DFT results

Compound  Symmetry  expt.  Method  Result
LiCuO  I4/mmm  volume 11.50 Å³/atom (diffraction)  HSE06  volume 11.4 A^3/atom
Ca4(CN2)N2  Pnma  -  r2SCAN+rVV10  total magnetic moment per atom 0.00 μB/atom
VAl15Zn8O32  R-3m  -  r2SCANh  enthalpy of formation -2.90 eV per atom
VInCl3(0001) slab  R-3  -  the study of adsorption in HSE06 (starting from r2SCAN+rVV10's structures)  HSE06 adsorption energy of CO 0.02 eV
GdAuTe2  P-421m  -  HSE06  theoretical electronic band gap 0.87 eV
ZrSrTeO6(0001) slab  P312  -  r2SCAN  surface energy 0.78 J m⁻²
Ga3Zr(111) slab  Pm-3m  -  r2SCAN  surface energy 0.65 J m⁻²
C4H6ON2S2  P-1  -  r2SCAN+rVV10  theoretical electronic band gap 2.99 eV
Cu2SiS3  Cc  band gap 2.56 eV (powder), density 3.63 g/cm³ (low-temperature)  B3LYP  theoretical smallest valence-to-conduction band separation at the same k-point 2.61 eV; volumetric mass density 3.71 g/cc; energy relative to the most stable decomposition products -18 meV/atom
CuTl2KO2  Pnnm  -  r2SCAN+rVV10  volume 21.9 A^3/atom
GaCo4Mn3  R-3m  -  r2SCAN  volume 11.8 A^3/atom
Nb2Ru3Sn2  R3m  -  r2SCAN  bulk modulus K 204 GPa